First-principles data

| crystal | space group | case | measured | functional | remark | V/N [A^3/atom] |
|---|---|---|---|---|---|---|
| beta-Lu2Si2O7 | - | - | volume = 12.51 Å³/atom (293 K, diffraction) | r2SCAN meta-GGA | - | 12.6 |
| anatase-type ZrO2 | - | - | ZrO2 (P21/c): volume = 11.72 Å³/atom (diffraction) | r2SCAN meta-GGA | - | 14.4 |
| AlAs | P4_2/mnm | - | AlAs (F-43m): volume = 22.67 Å³/atom (diffraction) | DFT (PBEsol) | - | 24.0 |
| MoCuFeAl | P4mm | - | - | SevenNet-0 (machine-learned potential) | doubtful: it relaxed to a cell whose proportions differ from the given one's by over 8% | 12.6 |
| Au2SiSe3 | Cmc21 | - | - | DFT (PBEsol) | - | 25.3 |
| AlB4P3As2 | R3m | - | - | DFT-LDA | - | 13.8 |
| KSrHgBi | F-43m | - | - | PET-MAD-S 1.6 (machine-learned potential) | - | 35.0 |
| Br3F | Cmc2_1 | 4 GPa | - | SCAN+rVV10 | - | 22.5 |
| CuAlTe2 | Pm | 1.5 GPa | - | r2SCAN+D3(BJ) | - | 24.7 |
| PtAuZn | I4mm | - | - | DFT (PBEsol) | - | 15.0 |
| Rh5Zn | P4/mmm | - | - | DFT (PBEsol) | - | 13.4 |
| Sc2GeTe4 | R-3m | - | - | r2SCAN+D3(BJ) | - | 30.9 |
| CdIn4P4Se | R3m | - | - | optB86b-vdW | - | 26.5 |
| Pt3Cu2 | R-3m | 16 GPa | - | MEAM (force field) | - | 13.2 |
| K2PdH2 | I4/mmm | - | - | TM | - | 19.9 |
| ZrTiMo2Si2 | P4mm | - | - | DFT (PBEsol) | - | 16.0 |